Calculated properties

Q: What does GGA-PBEsol give for monoclinic AlGaBAs₃ (space group Cm)?
A: The calculated max. energy gap near EF is 0.560 eV and the calculated highest occupied to lowest unoccupied eigenvalue gap is 0.560 eV.

Q: What does HSE06+D3(BJ) give for trigonal InSiTe₃ (space group P3̄1m)?
A: The calculated max. energy gap near EF is 0.974 eV and the calculated highest occupied to lowest unoccupied eigenvalue gap is 0.974 eV.

Q: What does HSE give for Cd-site Pt in stannite CdCu₂SiTe₄ (space group I4̄2m) (1 out of 4)?
A: The calculated max. energy gap near EF is 0.813 eV and the calculated highest occupied to lowest unoccupied eigenvalue gap is 0.000 eV.

Task: estimate the HSE12 result for a neutral Se vacancy (site 3 of 3) in Ba2Se3 (space group Cmc21) (30-atom cell).
Answer: calculated max. energy gap near EF 2.627 eV and calculated highest occupied to lowest unoccupied eigenvalue gap 2.627 eV

Task: estimate the AM05 result for rhombohedral Al₃B₂As₅ (space group R3m).
Answer: calculated max. energy gap near EF 0.514 eV and calculated highest occupied to lowest unoccupied eigenvalue gap 0.514 eV

Task: estimate the DD-RSH-CAM result for Bi-site Sb (4-fold site) in tetragonal Bi₂OS₂ (space group P4/nmm) (dopant: Sb, 5%) (remark: doubtful).
Answer: calculated max. energy gap near EF 1.249 eV and calculated highest occupied to lowest unoccupied eigenvalue gap 1.249 eV
Experiment gives Bi2OS2 (P4/nmm) an optical gap of 0.99 eV (from a Tauc plot that assumes a direct transition, at an unstated temperature, by diffuse reflectance, on a powder).

Q: What does B1WC give for monoclinic rubidium copper trichloride (space group C2/c)?
A: The calculated max. energy gap near EF is 3.061 eV, the calculated highest occupied to lowest unoccupied eigenvalue gap is 2.117 eV and the maximum local spin moment is 0.575 μ_B.

Q: What does HSE give for vanadium-site Nb in monoclinic calcium metavanadate (space group C2/m) (1 out of 6)?
A: The calculated max. energy gap near EF is 4.444 eV and the calculated highest occupied to lowest unoccupied eigenvalue gap is 4.444 eV.